compound & symmetry & case & theory & remark & result & observed \\
\hline
MnHg2S3 & I-4m2 & - & DFT (PBE) & doubtful: it includes the strain energy of another functional's geometry & ΔH$_f$ -0.54 eV per atom & - \\
Pd2Si & Fm-3m & +0.5% biaxial strain in the (001) plane & DFT (PBEsol) & - & volumetric mass density 8.856 g/cc; mean nearest-neighbour distance 2.448 angstrom; shortest Pd–neighbor distance in the first coordination shell 2.448 angstrom; d$_{max}$ from Pd to its first coordination shell 2.448 angstrom; out-of-plane strain ε$_⊥$ for the (001) orientation -1.326 % & unstrained Pd2Si (P-62m): density = 9.59 g/cm³ \\
MnCoNi$_6$ & P4/mmm & -1% [110] uniaxial strain & PET-OMat-S (machine-learned potential) & - & E$_{strain}$ 0.871 meV/atom; stress along the uniaxial loading direction (positive for tension) -2.569 GPa & - \\
NbS$_2$ (niobium disulfide) & - & atomically thin sheet & r2SCAN meta-GGA & - & electron work function 6.22 eV & - \\
SnPtSe$_4$ & P-3m1 & - & PBE+D3(BJ) & - & DOS within ~0.2 eV of E$_F$ 0.168 states/eV per atom & - \\
MgCdPb$_2$O$_4$ & P4mm & - & r2SCAN meta-GGA & - & volume per atom 16.6 A^3/atom & - \\
Ga$_4$Al$_2$P$_3$As$_3$ & Pm & - & DFT (PBEsol) & doubtful & CBM effective mass 0.12 mₑ & - \\
SnGeO$_4$ & P2/c & -1% isotropic strain within the (001) plane & rigid-ion Morse (force field) & - & volume per atom 10.4 A^3/atom & - \\
BAl$_3$As$_4$ & P-4m2 & - & PET-OMAD-S (machine-learned potential) & without LO-TO splitting & highest Γ-point phonon frequency 570 cm-1 & - \\
ZrPCl & P3m1 & - & GLLB-SC & doubtful & CBM effective mass 1.26 mₑ & - \\
Hg$_2$SSe & P3m1 & -2% isotropic strain within the (0001) plane & Stillinger-Weber (force field) & - & E$_{strain}$ 6.728 meV/atom; average in-plane normal stress (+ tensile, − compressive) -2.058 GPa & - \\
Cu$_7$Al & R-3m & -0.8% isotropic strain within the (11-20) plane & DFT (PBEsol) & - & DOS within ~0.2 eV of E$_F$ 0.300 states/eV per atom; E$_{strain}$ 1.295 meV/atom; average in-plane normal stress (+ tensile, − compressive) -1.982 GPa & - \\
BaCaSb$_4$O$_{12}$ & P-31m & - & MACE-MPA-0+D3(BJ) (machine-learned potential) & - & lowest ω$_{opt}$(Γ) (< 0 if imaginary) 64.70 cm-1 & - \\
IrMoO$_5$ & Amm2 & +1.2% isotropic strain within the (001) plane & MACE-MPA-0 (machine-learned potential) & - & E$_{strain}$ 4.834 meV/atom; average in-plane normal stress (+ tensile, − compressive) 4.611 GPa & - \\
Cr$_6$BSnSi & P-6 & - & DFT (PBEsol) & - & volumetric mass density 7.329 g/cc; mean nearest-neighbour distance 2.275 angstrom; unit cell dimension a 6.448 angstrom; c-axis length 2.955 angstrom; mean distance between the Cr site and its first-shell neighbors 2.524 angstrom & - \\
RbNiFeAs$_2$ & I-4m2 & - & DFT (PBEsol) & doubtful: it includes the strain energy of another functional's geometry & ΔH$_f$ -0.36 eV per atom & - \\
MgCd$_2$ZnTe$_4$ & I-4 & -0.5% isotropic strain within the (001) plane & HSE06@PBE & - & calculated lowest direct bandgap 1.821 eV & - \\
hcp ruthenium & P6$_3$/mmc & +3% isotropic strain within the (10-10) plane & EAM (force field) & - & volume per atom 14.4 A^3/atom & unstrained Ru (P63/mmc): volume = 13.57 Å³/atom (diffraction) \\
KLaZr$_2$O$_6$ & P4/mmm & - & DFT (PBEsol) & - & volume per atom 13.9 A^3/atom & - \\
Sc$_3$InAl$_2$N$_6$ & Cm & +0.75% isotropic strain within the (001) plane & DFT-LDA & - & CBM effective mass 0.48 mₑ & - \\
BaPb$_2$P$_2$ & P-3m1 & - & HSEsol & - & calculated VBM–CBM gap 0.47 eV & - \\
Bi2Te3 & R-3m & -0.75% biaxial strain in the (0001) plane & optB86b-vdW & - & calculated lowest direct bandgap 0.262 eV & unstrained Bi2Te3 (R-3m): smallest direct gap = 0.18 eV \\
Hg$_4$ZnSe$_5$ & R3m & -1% [0001] uniaxial strain & DFT (PBEsol) & - & E$_{strain}$ 0.572 meV/atom; stress along the uniaxial loading direction (positive for tension) -0.639 GPa & - \\
PbBr2 & Cmce & - & rev-vdW-DF2 & doubtful: a label or description may not fit the structure that was computed & calculated lowest direct bandgap 2.449 eV & PbBr2 (Pnma): band gap = 4.1 eV (8 K, two-photon excitation spectroscopy) \\